MgCdZn2O4 (I-42m, tetragonal), neutral Mg-on-Zn antisite defect, cell size N_atoms = 32 by DFT-r2SCAN → average outward displacement of the defect's nearest neighbors -0.014 angstrom, maximum displacement of a host atom from its unrelaxed position 0.023 angstrom
Mg8Pt2Bi3 (Cmmm), neutral Pt vacancy, 26-atom cell by DFT (LDA) → average DOS within approximately ±0.4 eV of the Fermi level 0.347 states/eV per atom
(110) zircon-type ScVO4 surface, film thickness 12.0 Å by BLYP (remark: doubtful: it includes the strain energy of another functional's geometry) → surface energy 0.55 J/m²
Y8Zn2In (C2/m), (110) surface, 9.6 Å film by DFT-HSE06 (remark: doubtful: it includes the strain energy of another functional's geometry) → surface energy 1.08 J/m²
Ag2O3 (Fdd2, orthorhombic), Ir substituting for Ag, 1 of 12 replaced by PET-MAD-S 1.6 (machine-learned potential) → energy of substitution -2.57 eV
(100) SrAu2Sn2 surface (P4/nmm, tetragonal), film thickness 4.6 Å by DFT-r2SCAN (remark: doubtful) → average DOS within approximately ±0.2 eV of the Fermi level 0.527 states/eV per atom
(10-10) GaAl5 surface (P-3m1, trigonal), film thickness 7.4 Å by DFT-r2SCAN → computed Eg 0.00 eV
(110) LaAgInGa surface (F-43m, cubic), film thickness 10.0 Å by r2SCAN+rVV10 → work function φ 3.60 eV
KLa2TaO6 (R3), Mo substituting for Ta, 1 in 4 by DFT-HSE06 → lattice constant a 6.075 angstrom, unit cell dimension c 14.38 angstrom, average nearest-neighbor distance at the 6-coordinate dopant site 1.974 angstrom, per-atom volume change ΔV/V0 -0.693 %
In2GaAsSb2 (F222, orthorhombic) by DFT-PBEsol → cell volume per atom 24.0 Å3/atom
PtCo2CuAl4 (I4/mmm) by DFT-HSE06 → computed Eg 0.00 eV
Sn2SSe3 (Cm, monoclinic), two-dimensional (2D) nanosheet, layer count 1 by HSE06+D3 → cleavage energy Ecl 0.21 J/m²
(100) Zr2TaSi2 surface (P4/mbm, tetragonal), film thickness 6.8 Å by DFT-PBEsol → surface energy 2.80 J/m²
(100) AgHg2BSe4 surface (I-4, tetragonal), film thickness 8.6 Å by HSE12 → computed Eg 1.67 eV
Zr4C3O (Cmmm, orthorhombic), P substituting for O, 1 of 4 replaced by DFT-HSE06 → average DOS within approximately ±0.4 eV of the Fermi level 0.200 states/eV per atom
MgV2O5 (Cmcm, orthorhombic) by PBEsol+DMFT → long-time d-shell moment in the paramagnet (maximum over sites) 1.017 Bohr magnetons, max. instantaneous d moment 1.592 Bohr magnetons
(110) LuAlSi surface (Cmcm, orthorhombic), film thickness 14.7 Å by HISS+SOC (remark: doubtful: it includes the strain energy of another functional's geometry) → surface energy 1.63 J/m²
L12 AuCu3, Ni substituting for Au, 1 of 8 replaced by N12 (remark: doubtful) → energy of substitution 0.25 eV
(001) antiperovskite Sr3GeO surface (Pnma, orthorhombic), film thickness 14.1 Å by BEEF-vdW → electron affinity χ 2.19 eV
Ca2Al2O5 (Ima2, orthorhombic), Pd substituting for Al (4-fold site), 1 of 8 replaced by DD-RSH-CAM (remark: doubtful) → computed largest energy gap near the Fermi level 3.654 eV
In3Al3P4Sb2 (P1, triclinic), neutral In vacancy (next to 3 P and 1 Sb), vs. pure elements, 48 atoms/cell by r2SCAN+D3(BJ) (remark: doubtful) → energy of formation 2.50 eV
Hf2NiCu3Al2 (P3m1), (11-20) surface, 6.2 Å film by DFT-PBEsol → work function φ 4.63 eV
YScB4 (P6/mmm, hexagonal), Hf substituting for Y, 1 of 9 replaced by DFT-PBEsol → energy of substitution -1.03 eV
Mo12IrNiAl2 (Pmm2, orthorhombic), neutral Al vacancy (site 1 of 2), cell size N_atoms = 32 by DFT-HSE06 (remark: doubtful: the average over energy may be far from the value at the Fermi level itself, and can even change the other way) → average DOS within approximately ±0.4 eV of the Fermi level 0.653 states/eV per atom
Cr2Fe (Fmmm, orthorhombic) by DFT-PBEsol → enthalpy of formation 0.04 eV atom⁻¹
RuCuO4 (Pnc2), Ti substituting for Ru, 1 in 4 by DFT-r2SCAN (remark: doubtful: the cells may be in different spin or electronic states, so their differences needn't come from the stated change) → energy of substitution -5.78 eV
Sc3VO6 (R-3, rhombohedral), Zr substituting for Sc, 8.33% Zr doping by DFT-r2SCAN → computed largest energy gap near the Fermi level 0.756 eV, computed E_LUMO − E_HOMO 0.000 eV
NbTi3O8 (Pmm2, orthorhombic), neutral Nb-on-Ti antisite defect (site 1 of 3), cell size N_atoms = 24 by HSEsol → average DOS within approximately ±0.4 eV of the Fermi level 0.333 states/eV per atom
La6Al7 (R-3m), (10-11) surface, 14.9 Å film by PET-OMAD-S (machine-learned potential) → surface energy 0.87 J/m²
La2Rh4GaSn3 (C222, orthorhombic), Pb substituting for Sn (4-fold site), 1 of 9 replaced by DFT-r2SCAN → energy of substitution 0.83 eV
(010) RhAsS surface (Pca21, orthorhombic), film thickness 17.3 Å by DFT-HSE06 → ionization potential (IP) 5.27 eV
chalcopyrite MgSiP2 (I-42d), Re substituting for Si, 1 in 8 by GW (G0W0 from r2SCAN) (remark: doubtful) → computed largest energy gap near the Fermi level 0.897 eV [experiment: undoped MgSiP2 (I-42d): band gap 2.2 eV]